Compound  Symmetry  Case  Theory  Remark  Result  experiment
NbBr4  C2/m  -  r²SCAN+D3(BJ)  -  lattice parameter a 12.42 Å; b 7.161 Å; c-axis lattice parameter 8.670 Å; β angle of the conventional unit cell 131.6 deg  b = 7.182 Å (298 K, powder X-ray diffraction, on the paper's own axes)
cubic Laves phase NbCr$_2$  -  -  r²SCAN  doubtful  mean density of states in a window of roughly ±0.4 eV centred on E$_F$ 0.924 states/eV per atom  -
(110)-oriented gallium(III) phosphide surface  -  film thickness 7.8 Å  PBE+D3(BJ)  -  electron affinity 4.11 eV  electron affinity = 3.74 eV ((110) face, photoemission ionisation energy less the band gap)
(11$\bar{2}$0)-oriented O3-NaScO$_2$ surface  -  film thickness 7.9 Å  GGA-PBEsol  -  surface energy 1.59 J m-2  -
ZrHf$_2$O$_6$  C222  -  r²SCAN  -  cell volume per atom 24.7 A^3/atom  -
(11$\bar{2}$0)-oriented 3R-AgRhO$_2$ surface  -  film thickness 9.3 Å  GGA-PBE  -  mean nearest-neighbour distance 2.047 Å; distance between the top and bottom atomic planes of the slab 7.612 Å; closest atom–atom distance 2.004 Å  -
(100)-oriented HfPtSi$_2$ surface  Pmn2$_1$  film thickness 8.2 Å  GGA-PBEsol  -  work function φ 4.32 eV  -
HgMg2SeTe2  Imm2  (100) surface, 4.5 Å film  PBEsol+D3  -  E$_{vac}$ − E$_{VBM}$ 5.57 eV  -